Computed values

compound; symmetry; theory; result; experiment
rock-salt BaS; Fm-3m, #225; r²SCAN+rVV10; calculated Kane energy EP of the lowest direct interband transition 2.24 eV; -
rock-salt LaP; Fm-3m, #225; r²SCAN+rVV10; volume 27.7 A^3/atom; volume 27.34 Å³/atom (diffraction)
PdSiS3; Pmma, #51; a calculation of effective masses (r²SCAN on HSE06+D3's structure, without spin-orbit coupling); abs(Ev↑ − Ev↓) 0.00 eV; -
BaIn2; Imma, #74; r²SCAN, from the optical spectrum; conduction-electron plasma energy 2.19 eV; -
K2Li2SiSe4; C222; r2SCAN; "calculated density 3.19 g/cm³; energy relative to competing phases 25 meV per atom; cohesive energy per atom 3.39 eV/atom"; -
BeTiO3; Cmcm; HSE06; volume 9.5 A^3/atom; -
Sr2AsCl; R-3m; mBJ; calculated mBJ band gap 2.14 eV; -
Na2LiI5; P-3m1; r²SCAN+rVV10; volume 35.6 A^3/atom; -